Simulation summary

Within r2SCAN+rVV10, K3SbO4 (#13) is found to have a compression modulus of 60 GPa.
In5AgS8 (#216) was studied in r2SCAN+rVV10, where its compression modulus equals 76 GPa.
Within r2SCAN, Sc3SiC3 (Cmcm) is found to have a compression modulus of 149 GPa.
AlGd3O6 (#36) was studied in r2SCAN, where its compression modulus equals 147 GPa.
Within r2SCAN+rVV10, AlLi3H6 (#148) is found to have a compression modulus of 38 GPa. In experiments on it, the bulk modulus is 32 GPa (powder, synchrotron X-ray diffraction in a diamond anvil cell).
Ga2MgGeN4 (#121) was studied in r2SCAN+rVV10, where its compression modulus equals 184 GPa.
Zr2Se3 (#148) was studied in r2SCAN, where its compression modulus equals 68 GPa.
Within r2SCAN, Ti4CN3 (#65) is found to have a compression modulus of 289 GPa.